According to PET-OMAD-S (machine-learned potential), ordered In₀.₂₅Ga₀.₇₅As (Pmm2) ((010)-plane biaxial strain: +0.5%) has a frequency of the lowest Γ-point optical mode (negative values denote imaginary frequencies) of 50.58 cm^-1.
At the DFT (PBEsol) level, SrNiSeO₆ (P312) (6 GPa) shows a frequency of the lowest Γ-point optical mode (negative values denote imaginary frequencies) of 142.2 cm^-1.
At the DFT (r2SCAN) level, full-Heusler LuPd₂Sn (sheared by +2.25% between the [001] and [110] axes) shows a frequency of the lowest Γ-point optical mode (negative values denote imaginary frequencies) of 69.03 cm^-1, an electron-phonon coupling constant λ of 0.863 and an average distance an electron travels between collisions at room temperature of 4.140 nm. Experiment gives unstrained LuPd2Sn (Fm-3m) an electron–phonon coupling constant of 0.58 (polycrystal, by McMillan's formula, inverted McMillan formula from Tc and the Debye temperature).
According to DFT (r2SCAN), Cu₂SnTe₃ (Imm2) ((001)-plane biaxial strain: +0.8%) has a frequency of the lowest Γ-point optical mode (negative values denote imaginary frequencies) of 47.97 cm^-1.